DFT results

According to optPBE-vdW, HfFeNiSi2 (I-4m2, tetragonal) has a D(E) averaged from about 0.2 eV below to about 0.2 eV above E_F of 0.605 states/eV per atom, a polycrystalline shear modulus in the Voigt-Reuss-Hill approximation of 93.41 GPa, an isotropic Young's modulus in the Voigt–Reuss–Hill (VRH) scheme of 238.8 GPa, a second-order elastic constant C11 of 274.9 GPa, a second-order elastic constant C12 of 127.4 GPa and a second-order elastic constant C13 of 127.2 GPa.
At the Stillinger-Weber (force field) level, HgZn3Se4 (P-43m, cubic) (remark: without LO-TO splitting) shows a highest-frequency Γ mode without LO–TO splitting of 325 cm-1.
At the DFT-r2SCAN level, Lu4Te3SeS3 (C2, monoclinic) (remark: without LO-TO splitting) shows a highest-frequency Γ mode without LO–TO splitting of 322 cm-1.
At the DFT-PBEsol level, Al3PSb2 (P3m1) (-0.8% uniaxial strain along [0001]) shows a computed energy band gap of 0.2 eV.
At the DFT-r2SCAN level, Cu3Au-type NbIr3 (+1% uniaxial strain along [111]) shows a D(E) averaged from about 0.2 eV below to about 0.2 eV above E_F of 0.349 states/eV per atom, a Fermi-surface average of v_F of 6.519 10⁵ m/s, a strain energy E_s of 2.855 meV per atom and a stress along the uniaxial loading direction (positive for tension) of 6.123 GPa.
At the PBEsol+D3(BJ) level, NaLi2Se3S6 (Imm2, orthorhombic) (remark: doubtful: it includes the strain energy of another functional's geometry) shows a ΔE_mix vs. Imm2 NaLi2Se9 and Imm2 NaLi2S9 of 5.462 meV per atom.
According to DD-r²SCANH, Al2SnSi3O11 (P1, triclinic) has a computed energy band gap of 6.7 eV.
At the DFT-r2SCAN level, FeAs2 (Pnnm) (at 8 GPa) shows an average volume per atom of 14 Å³/atom. In experiments on FeAs2 (Pnnm) at ambient pressure, the volume is 15.24 Å³/atom (diffraction).